Computed values

When In3GaP2Sb2 [Cm] is calculated with r2SCAN+SOC, the atomic volume is 29 Å³ per atom.

When ZrPdCu [I4mm] is calculated with r2SCAN+SOC, the atomic volume is 16 Å³ per atom.

We ran vdW-DF2 on BaHOBr [#186] and found that its atomic volume is 25 Å³ per atom.

When Ba4SbSe2Br [#139] is calculated with r²SCAN, the atomic volume is 39 Å³ per atom.

When Cs2Bi2O5 [#1] is calculated with MACE-MPA-0 (machine-learned potential), the atomic volume is 24 Å³ per atom.

We ran LDA on Ir5Rh [#123] and found that its atomic volume is 14 Å³ per atom.

When Ni3Al [#225] is calculated with EAM (force field), the atomic volume is 11 Å³ per atom.

When Ta5Mo [#164] is calculated with r²SCAN, the atomic volume is 18 Å³ per atom.

In the lab, NaInSe2 (R-3m) shows a volume of 23.79 Å³/atom (diffraction). We ran PBEsol on NaInSe2 [#164] and found that its atomic volume is 24 Å³ per atom.

We ran MACE-MPA-0 (machine-learned potential) on BeZnSe2 [#115] and found that its atomic volume is 20 Å³ per atom.

When PtSSe [#164] is calculated with rVV10, the atomic volume is 21 Å³ per atom.

We ran MS-PBEl on Pt4Cu [I4/m] and found that its atomic volume is 14 Å³ per atom.

We ran LDA on Ti3AuZn2 [#99] and found that its atomic volume is 15 Å³ per atom.

When Sc2SnTe4 [Cmmm] is calculated with HSE06, the atomic volume is 30 Å³ per atom.

When AlTe [#166] is calculated with rev-vdW-DF2, the atomic volume is 31 Å³ per atom.

When K2PbSe2O8 [#166] is calculated with HSE06, the atomic volume is 16 Å³ per atom.

When ordered In2.5Ga0.5S4 [#82] is calculated with LDA, the atomic volume is 22 Å³ per atom.

In experiments on RbTaO3 (C2/m), the volume is 16.53 Å³/atom (diffraction). When perovskite-type RbTaO3 is calculated with PBEsol, the atomic volume is 13 Å³ per atom.

When CoNiCu [#44] is calculated with PBEsol, the atomic volume is 11 Å³ per atom.

We ran PET-MAD-S 1.6 (machine-learned potential) on InGa2BAs4 [#160] ((0001) plane strained biaxially by -2.4%) and found that its atomic volume is 21 Å³ per atom.

We ran r²SCAN on chalcopyrite MgSiN2 [#122] and found that its atomic volume is 11 Å³ per atom.

We ran BEEF-vdW on Ag2CoBr4 [#121] and found that its atomic volume is 33 Å³ per atom.

We ran PBEsol on Mg4LaSi3 [#123] and found that its atomic volume is 21 Å³ per atom.

When ordered Zn0.5Cd0.5S [#26] is calculated with r²SCAN, the atomic volume is 22 Å³ per atom.